DFT results

Measurements on InP (F-43m) find a highest zone-centre phonon of 304 cm⁻¹ (at room temperature, by Raman scattering, on a single crystal). According to Vashishta (force field), the indium phosphide InP (+0.8% uniaxial strain along [001]) (remark: without LO-TO splitting) has a highest zone-center phonon of 319 cm-1.
According to PET-MAD-S 1.6 (machine-learned potential), ordered ZnS0.5Se0.5 (P-4m2, no. 115) (remark: without LO-TO splitting) has a highest zone-center phonon of 284 cm-1.
According to SevenNet-0 (machine-learned potential), Ni3SO6 (R3, no. 146) (remark: not the ground state; without LO-TO splitting) has a highest zone-center phonon of 796 cm-1.
At the PET-OMat-S (machine-learned potential) level, Sr2CdMoS6 (I4/m) (remark: without LO-TO splitting) shows a highest zone-center phonon of 368 cm-1.
At the PET-OMAD-S (machine-learned potential) level, the titanium nitride TiN (+1.5% uniaxial strain along [110]) (remark: without LO-TO splitting) shows a highest zone-center phonon of 540 cm-1.
At the rigid-ion Morse (force field) level, the lithium nickel zirconium oxide Li2NiZrO4 (C2/m, no. 12) (remark: without LO-TO splitting) shows a highest zone-center phonon of 786 cm-1.
According to PET-OMAD-S (machine-learned potential), SnPb6SeTe6 (R3m, no. 160) (remark: without LO-TO splitting) has a highest zone-center phonon of 133 cm-1.
According to SevenNet-l3i5 (machine-learned potential), Mg2PBr (P3m1, no. 156) (-2.4% biaxial strain in the (0001) plane) (remark: without LO-TO splitting) has a highest zone-center phonon of 312 cm-1.